Experiment gives BaRuO3 (3C cubic perovskite, Pm-3m) a saturation moment per atom of 0.16 μB. Within DFT (r2SCAN), 4H-barium ruthenate (P6₃/mmc) is found to have a total magnetic moment per atom of 0.00 μB/atom.
Within r2SCAN+rVV10, copper hydroxide fluoride (Cu(OH)F) (P2₁/c) is found to have a total magnetic moment per atom of 0.00 μB/atom.
NbVS₅ (P2₁/m) was studied in r2SCAN+rVV10, where its total magnetic moment per atom equals 0.22 μB/atom.
Within DFT (r2SCAN), rutile ruthenium(IV) oxide is found to have a total magnetic moment per atom of 0.00 μB/atom.
Within r2SCAN+U, SrV₄O₉ (P4/n) is found to have a total magnetic moment per atom of 0.00 μB/atom.
Within r2SCAN+U, AgPdCrO₄ (Imma) is found to have a total magnetic moment per atom of 0.00 μB/atom.
LaNiO2 (P4/mmm) was studied in DFT (r2SCAN), where its total magnetic moment per atom equals 0.00 μB/atom.
Within DFT (r2SCAN), Sr2CoN2 (I4/mmm) is found to have a total magnetic moment per atom of 0.00 μB/atom.